Bi2 Nb1 (I4/mcm) was studied in r2SCAN+rVV10, where its volume equals 24.4 Å³ per atom.
Within DFT (r2SCAN), Hf6CI12 (R-3) is found to have a volume of 34.3 Å³ per atom.
La2 Mg1 N1 S2 (P-3m1) was studied in r2SCAN+rVV10, where its volume equals 20.3 Å³ per atom.
Within HSE06+D3, Ga2SeS2 (R3m) is found to have a volume of 20.5 Å³ per atom.
Within DFT (r2SCAN), ordered Hf0.75Ti0.25Pt (Im-3m) is found to have a volume of 17.7 Å³ per atom.
In1 Ir2 Sb1 Ta2 (I-42d) was studied in DFT (r2SCAN), where its volume equals 19.8 Å³ per atom.
TlFeO2 (Pnma) was studied in r2SCAN+U, where its volume equals 16.8 Å³ per atom.
Within DFT (r2SCAN), CaRh2O4 (P4122) is found to have a volume of 12.2 Å³ per atom. Experimentally, CaRh2O4 (Pnma) has a volume of 10.48 Å³/atom (diffraction).
Sc2AsS (I41/amd) was studied in DFT (r2SCAN), where its volume equals 19.1 Å³ per atom.
Within DFT (r2SCAN), Ti3O4 (Pnma) is found to have a volume of 9.2 Å³ per atom.
Within r2SCAN+rVV10, molybdenum trioxide (MoO3) (Ama2) is found to have a volume of 12.4 Å³ per atom. In the lab, MoO3 (Pnma) shows a volume of 12.68 Å³/atom (293 K, diffraction).
Within DFT (r2SCAN), Ir1 Li2 Ta1 Te4 (P-3m1) (spin-paired calculation) is found to have a volume of 22.9 Å³ per atom.
Within r2SCAN+U, LiYVWO6 (P42/n) is found to have a volume of 10.8 Å³ per atom.
Within DFT (r2SCAN), zirconium vanadate (ZrV2O7) (C2/c) is found to have a volume of 20.2 Å³ per atom.
Within DFT (r2SCAN), Ga1 Sn7 (P-43m) is found to have a volume of 33.6 Å³ per atom.
Ca1 Mo1 O6 Sr1 V1 (P2_1) was studied in DFT (r2SCAN), where its volume equals 11.7 Å³ per atom.
Ga1 In15 N16 O4 Zn4 (P1) was studied in r2SCAN+rVV10, where its volume equals 14.5 Å³ per atom.
Within r2SCAN+rVV10, Be2 Mg1 Te3 (Cc) is found to have a volume of 25.7 Å³ per atom.
Within r2SCAN+rVV10, Ni1 Se1 Si1 (Pca2_1) is found to have a volume of 15.2 Å³ per atom.
CaUF6 (P31m) was studied in r2SCAN+U, where its volume equals 12.6 Å³ per atom.
lutetium tungstate (Lu2W3O12) (Pm) was studied in DFT (r2SCAN), where its volume equals 23.2 Å³ per atom.
Ba2SrFeMo2O9 (P4mm) was studied in DFT (r2SCAN), where its volume equals 13.1 Å³ per atom.
Cs8Rb3O4 (P-3m1) was studied in r2SCAN+rVV10, where its volume equals 46.7 Å³ per atom.
Ba3 Nb1 O6 (P1) was studied in DFT (r2SCAN), where its volume equals 17.5 Å³ per atom.
Ta6 Zn7 (R-3m) was studied in DFT (r2SCAN), where its volume equals 15.3 Å³ per atom.
Within HSE06+D3, tellurium dioxide (TeO2) (Pbcn) is found to have a volume of 16.4 Å³ per atom. Experimentally, TeO2 (P41212) has a volume of 14.66 Å³/atom (diffraction).
Cu4Ti3O8 (R32) was studied in r2SCAN+U, where its volume equals 11.8 Å³ per atom.
Within DFT (r2SCAN), C1 La1 Ni1 (P4_2/mmc) is found to have a volume of 17.3 Å³ per atom.
Within r2SCAN+rVV10, C1 N4 Si2 (Cmc2_1) is found to have a volume of 13.1 Å³ per atom.
Within DFT (r2SCAN), Ir1 La1 Ru3 Sb12 (R-3) is found to have a volume of 24.0 Å³ per atom.
Within DFT (r2SCAN), ErCoSb (F-43m) is found to have a volume of 21.0 Å³ per atom.
Within DFT (r2SCAN), Cu1 Ge1 Pd1 (P-62m) is found to have a volume of 13.9 Å³ per atom.